Simulation summary

Within revTPSS, CsCl-type FeTi is found to have a net magnetic moment of 0.00 μB per atom.
Within B3LYP, Cr2GeC MAX phase (remark: in its own antiferromagnetic order) is found to have a net magnetic moment of 0.00 μB per atom.
EuF2 in Fm-3m was studied in r2SCAN+rVV10, where its TO phonon at Γ equals 195 cm⁻¹. In experiments on it, the zone-centre TO phonon is 194 cm⁻¹ (fluorite, 298 K).
Within optB88-vdW, Ni3P in I-4 is found to have a lattice constant a of 8.984 Å and a lattice constant c of 4.378 Å. As measured, Ni3P (I-4) has a = 8.957 Å (Ni3P type, 298 K, powder XRD).
zincblende InP in F-43m was studied in PBE0, where its volume equals 25.6 Å³ per atom. Experimentally, it has a volume of 25.41 Å³/atom (diffraction).
Ag2KSbS4 in I-42m was studied in SCAN, where its formation energy equals -0.46 eV per atom.
Within vdW-DF3-opt2, rocksalt RbI is found to have a lattice constant a of 7.277 Å. When it is measured, a = 7.34 Å.
zincochromite (Cr2ZnO4) was studied in B3LYP, where its spin moment of Cr equals 2.46 μB.
Within PBE+D3, AlScO3 perovskite in Pnma is found to have an elastic constant C33 of 386 GPa, an elastic constant C44 of 119 GPa and an elastic constant C66 of 156 GPa.
Within HSE, AlB2-type LuB2 is found to have a formation energy of -0.70 eV per atom.
Within PBE+D3, Rb(H2SeO3)(HSeO3) in P212121 is found to have a formation energy of -1.10 eV per atom.
Within optB86b-vdW, rocksalt CaTe in Fm-3m is found to have a lattice constant a of 6.334 Å. Experimentally, it has a = 6.34 Å (rock-salt, 298 K).
PdGd in Cmcm was studied in HSEsol, where its formation energy equals -0.93 eV per atom. In the lab, PdGd (Cmcm) shows a formation enthalpy of -165 kJ/mol (298 K, high temperature calorimetry).
eta′-Sn5Cu6 was studied in RPBE, where its elastic constant C33 equals 113 GPa, its elastic constant C44 equals 26.8 GPa and its elastic constant C66 equals 31.5 GPa.
Within optB88-vdW, Sr2ZnSn2OS6 in P-421m is found to have a lattice constant a of 9.710 Å and a lattice constant c of 6.361 Å. When it is measured, a = 9.664, c = 6.33 Å (tetragonal).
wurtzite GaN in P63mc was studied in GGA-PBE (remark: without LO-TO splitting), where its highest zone-center phonon frequency equals 657 cm⁻¹. In experiments on GaN (P63mc), the highest zone-centre phonon is 692 cm⁻¹ (300 K, inelastic x-ray scattering).